{"compound": "covellite CuS", "space_group": "P63/mmc", "system": "P substituting for S (4-fold site), 16.7% P", "method": "WC", "average DOS within approximately ±0.4 eV of the Fermi level [states/eV per atom]": 0.335}
{"compound": "CaSb", "space_group": "R3m", "system": "Bi substituting for Sb (site 2 of 2), 1 in 16", "method": "HISS+SOC", "calculated highest occupied to lowest unoccupied eigenvalue gap [eV]": 0.098}
{"compound": "Ti2RhPtCu2Al2", "space_group": "P-4m2", "system": "Ga substituting for Pt, substitution level 1/4", "method": "r²SCAN+SOC", "ΔE_sub [eV]": 1.82}
{"compound": "Co6BSiGe", "space_group": "P-6", "method": "DFT (PBEsol)", "average DOS within approximately ±0.4 eV of the Fermi level [states/eV per atom]": 1.114, "spin polarization P close to the Fermi level [%]": -44.15, "largest single-site spin moment (m_max) [μ_B]": 0.943, "E_MCA (positive: easy axis, negative: easy plane) [meV per atom]": 0.012, "magneto-crystalline anisotropy energy (MAE) per volume (positive values favour an easy axis) [MJ/m³]": 0.188, "μ_orb of the most magnetic element [μ_B]": 0.034}
{"compound": "Pb5S2Se2Te", "space_group": "Cm", "method": "AM05", "calculated widest DOS gap near the Fermi level EF [eV]": 0.476, "calculated highest occupied to lowest unoccupied eigenvalue gap [eV]": 0.476}
{"compound": "Sn2CdPb2SeTe4", "space_group": "Amm2", "method": "PET-OMAD-S (machine-learned potential)", "cell volume per atom [Å3/atom]": 30.3}
{"compound": "Ca2MgAsSb", "space_group": "Cmc21", "system": "(100)-oriented surface, film 8.8 angstroms in thickness", "method": "DFT (PBEsol)", "surface energy γ [J m⁻²]": 0.89}
{"compound": "Cs2MoOBr5", "space_group": "I4mm", "method": "DFT (PBEsol)", "cell volume per atom [Å3/atom]": 32.9}
{"compound": "iridium nickel silicide (IrNiSi)", "space_group": "F-43m", "system": "(110)-oriented surface, film 7.7 angstroms in thickness", "method": "BLYP", "average DOS within approximately ±0.2 eV of the Fermi level [states/eV per atom]": 0.635}
{"compound": "α-La2W2O9", "method": "WC", "calculated widest DOS gap near the Fermi level EF [eV]": 3.097, "calculated highest occupied to lowest unoccupied eigenvalue gap [eV]": 3.097}
{"compound": "Sc-Pt-Ag-Zn compound Sc4Pt2AgZn", "space_group": "R-3m", "system": "(11-20)-oriented surface, film 9.3 angstroms in thickness", "method": "HISS", "calculated Eg [eV]": 0.00}
{"compound": "barium aluminum germanide (Ba2Al7Ge)", "space_group": "P-4m2", "system": "neutral Al vacancy (site 4 of 5), vs. pure elements, 40 atoms/cell", "method": "DFT (PBEsol)", "energy of formation [eV]": 0.94}
{"compound": "Ga3Al2B10P15", "space_group": "P1", "system": "two solute atoms far from each other", "method": "DFT (PBEsol)", "remark": "doubtful: the reference from which the result counts may be unsound", "energy of the pair relative to the two isolated defects [eV]": -0.061}
{"compound": "zirconium palladium silicide (ZrPd2Si2)", "space_group": "Cmc21", "system": "(010)-oriented surface, film 11.2 angstroms in thickness", "method": "r²SCAN+D3(BJ)-ATM+SOC", "remark": "doubtful: it includes the strain energy of another functional's geometry", "surface energy γ [J m⁻²]": 2.16}
{"compound": "TlHBr2", "space_group": "I4/mcm", "method": "r2SCAN meta-GGA", "formation energy per atom [eV per atom]": -0.73}
{"compound": "InBP2", "space_group": "P3m1", "system": "(11-20)-oriented surface, film 7.2 angstroms in thickness", "method": "HSE06 hybrid DFT", "ionization potential (IP) [eV]": 5.41}
{"compound": "NaCl-type KBr", "system": "(001)-oriented surface, film 13.1 angstroms in thickness", "method": "PBEsol+D3(BJ)", "conduction band minimum below the vacuum level [eV]": 0.90, "experiment": "KBr (Fm-3m): electron affinity 0.9 eV (published photoelectric threshold minus luminescence-excitation gap)"}
{"compound": "In3AsSb2", "space_group": "Cm", "system": "neutral As-on-Sb antisite defect (next to 5 In and 1 Sb), vs. pure elements, 24 atoms/cell", "method": "PET-OMat-S (machine-learned potential)", "energy of formation [eV]": -0.05}
{"compound": "CuAl2-type FeGe2", "system": "Ta substituting for Ge, substitution level 1/16", "method": "PET-OMat-S (machine-learned potential)", "ΔE_sub [eV]": -0.08}
{"compound": "Ta5VSn2", "space_group": "P-4m2", "system": "Nb substituting for V, 1 in 4", "method": "DFT (PBEsol)", "average DOS within approximately ±0.4 eV of the Fermi level [states/eV per atom]": 1.056}
{"compound": "Ca-La-Pt compound CaLa2Pt2", "space_group": "P4/mbm", "method": "HSE06 hybrid DFT", "calculated Eg [eV]": 0.00}
{"compound": "NaSr2Pb2B3N6", "space_group": "Fmmm", "method": "DFT (PBEsol)", "remark": "doubtful: the cell and its end members may not have kept one structure", "mixing energy relative to NaSr4B3N6 and NaPb4B3N6 in the Im-3m structure [meV per atom]": -10.68}
{"compound": "Ti-Cu compound Ti3Cu", "space_group": "P4/mmm", "system": "(110)-oriented surface, film 6.1 angstroms in thickness", "method": "DFT (PBEsol)", "calculated Eg [eV]": 0.00}
{"compound": "zirconium gold germanide (ZrAuGe2)", "space_group": "P4/nmm", "method": "PET-OMAD-S (machine-learned potential)", "cell volume per atom [Å3/atom]": 17.6}
{"compound": "Pb2SeTe", "space_group": "I41/amd", "system": "(101)-oriented surface, film 11.2 angstroms in thickness", "method": "LAK", "calculated minimum vertical band gap [eV]": 1.314, "experiment": "bulk PbSe0.5Te0.5 (alloy, Fm-3m): band gap 0.3 eV (300 K, optical gap)"}
{"compound": "PdS", "space_group": "P42/mmc", "system": "(101) surface, 15.1 Å film", "method": "r²SCAN+rVV10", "ionization potential (IP) [eV]": 5.69}
{"compound": "Pd5Se4", "space_group": "P21/c", "system": "S substituting for Se (site 1 of 2), 1 in 16", "method": "DFT (PBEsol)", "average DOS within approximately ±0.4 eV of the Fermi level [states/eV per atom]": 0.437}
{"compound": "Ca-Ag-Zn compound CaAg4Zn2", "space_group": "I4/mmm", "system": "(101)-oriented surface, film 12.5 angstroms in thickness", "method": "r2SCAN meta-GGA", "surface energy γ [J m⁻²]": 1.00}
{"compound": "Al6PAs3Sb2", "space_group": "Pm", "system": "neutral Sb vacancy (site 1 of 2), 24-atom cell, from the pure elements", "method": "PET-OMat-S+D3(BJ) (machine-learned potential)", "energy of formation [eV]": 3.08}
{"compound": "Ir-Co compound Ir7Co", "space_group": "Fm-3m", "system": "Pd substituting for Co, substitution level 1/4", "method": "DFT (PBEsol)", "ΔE_sub [eV]": 0.27}
{"compound": "Zr-Co-Al compound ZrCo2Al", "space_group": "Fm-3m", "system": "(110)-oriented surface, film 4.2 angstroms in thickness", "method": "HSE12s", "remark": "doubtful: it includes the strain energy of another functional's geometry", "surface energy γ [J m⁻²]": 2.06}
{"compound": "Ir-Pt-Ga compound Ir3PtGa4", "space_group": "P4/mmm", "system": "(110)-oriented surface, film 6.2 angstroms in thickness", "method": "HSE06 hybrid DFT", "average DOS within approximately ±0.2 eV of the Fermi level [states/eV per atom]": 0.514}